First-principles data

[PET-OMAD-S (machine-learned potential)] tetragonal Cs2HgSnTe4 (I-42m): mean atomic volume = 37.7 Å3/atom
[r²SCAN] CSi5 (I-4m2): mean atomic volume = 16.5 Å3/atom
[r²SCAN+D3(BJ)] Ta4AuC2S (P-6m2): mean atomic volume = 14.0 Å3/atom
[PBEsol] tetragonal CsRbH2Cl4 (I422): mean atomic volume = 27.6 Å3/atom
[PBEsol] triclinic LaNiO4 (P-1), -1% uniaxial strain parallel to [001]: mean atomic volume = 12.7 Å3/atom
[PBEsol] kesterite Cu2ZnSnSe4 (I-4), +2% biaxial strain in the (001) plane: mean atomic volume = 23.0 Å3/atom; vs experiment: unstrained Cu2ZnSnSe4 (I-42m): volume = 22.93 Å³/atom (diffraction)
[EAM (force field)] L11 CuNi: mean atomic volume = 11.3 Å3/atom
[vdW-DF3-opt1] orthorhombic PtPdAg4 (Pmmm): mean atomic volume = 16.2 Å3/atom